Simulation summary

[r²SCAN+SOC] Li₂ZrGeSe₄ [#10]: E_g (r2SCAN+SOC) = 0.10 eV
[r²SCAN+SOC] C₂₂H₂₈Ag₂N₄O₁₀S₂ [#2]: E_g (r2SCAN+SOC) = 2.11 eV
[r²SCAN+SOC] Rb₂K₂CdSb₂ [#166]: E_g (r2SCAN+SOC) = 1.01 eV
[r²SCAN+SOC] BiTeCl [#186]: E_g (r2SCAN+SOC) = 0.61 eV; vs experiment: band gap = 0.77 eV (an absorption edge that doping may raise slightly, at 5 K, by infrared transmission, on thin flakes)
[r²SCAN+SOC] C14H13NO4 [Pc]: E_g (r2SCAN+SOC) = 2.81 eV
[r²SCAN+SOC] Tl2GaPaCl8 [P2/m]: E_g (r2SCAN+SOC) = 0.86 eV
[r²SCAN+SOC] Ga₂GeSe₆ [#15]: E_g (r2SCAN+SOC) = 1.72 eV
[r²SCAN+SOC] RbAgBr6 [P-1]: E_g (r2SCAN+SOC) = 1.20 eV
[r²SCAN+SOC] chalcopyrite CaGeN₂: E_g (r2SCAN+SOC) = 3.35 eV
[r²SCAN+SOC] C₁₂H₁₁ClN₄O₄ [#2]: E_g (r2SCAN+SOC) = 1.96 eV
[r²SCAN+SOC] KPHSe3 [C2/m]: E_g (r2SCAN+SOC) = 1.27 eV
[r²SCAN+SOC] RaZnAsF [P4/nmm]: E_g (r2SCAN+SOC) = 0.32 eV
[r²SCAN+SOC] CdGaAlS₄ [#82]: E_g (r2SCAN+SOC) = 3.14 eV
[r²SCAN+SOC] Ba₂BiBr [#166]: E_g (r2SCAN+SOC) = 0.59 eV
[r²SCAN+SOC] SrZrN₂ [#166]: E_g (r2SCAN+SOC) = 0.61 eV
[r²SCAN+SOC] Cs₂AcBiSe₄ [#10]: E_g (r2SCAN+SOC) = 1.53 eV
[r²SCAN+SOC] Ba₂TiSe₄ [#62]: E_g (r2SCAN+SOC) = 1.92 eV
[r²SCAN+SOC] RaLa₂PtO₅ [#127]: E_g (r2SCAN+SOC) = 2.64 eV
[r²SCAN+SOC] CsRb₂Bi₂Br₉ [#164]: E_g (r2SCAN+SOC) = 1.88 eV
[r²SCAN+SOC] K₂YbMgP₂ [#115]: E_g (r2SCAN+SOC) = 0.16 eV
[r²SCAN+SOC] Ag₅InF₈ [#12]: E_g (r2SCAN+SOC) = 0.82 eV
[r²SCAN+SOC] C4H5O3F3 [C2]: E_g (r2SCAN+SOC) = 5.61 eV
[r²SCAN+SOC] (NH₄)₂Pd(C₂O₄)₂·2H₂O [#14]: E_g (r2SCAN+SOC) = 2.70 eV
[r²SCAN+SOC] K₃BS₃O₁₂ [#73]: E_g (r2SCAN+SOC) = 6.15 eV
[r²SCAN+SOC] KY₂AgS₄ [#63]: E_g (r2SCAN+SOC) = 1.66 eV
[r²SCAN+SOC] CsTiSbO4 [P21/m]: E_g (r2SCAN+SOC) = 3.59 eV
[r²SCAN+SOC] Ca₂Sn [#62]: E_g (r2SCAN+SOC) = 0.29 eV; vs experiment: band gap = 0.9 eV (PbCl2 type)
[r²SCAN+SOC] C₁₄H₁₈Cl₂N₂O₂Ti [#9]: E_g (r2SCAN+SOC) = 3.51 eV
[r²SCAN+SOC] LaYO₂Se [#11]: E_g (r2SCAN+SOC) = 2.86 eV
[r²SCAN+SOC] LaCu₂InO₄ [#164]: E_g (r2SCAN+SOC) = 0.67 eV
[r²SCAN+SOC] LaThN₂I [#11]: E_g (r2SCAN+SOC) = 2.41 eV
[r²SCAN+SOC] Ag2HgSiSe4 [I-42m]: E_g (r2SCAN+SOC) = 0.35 eV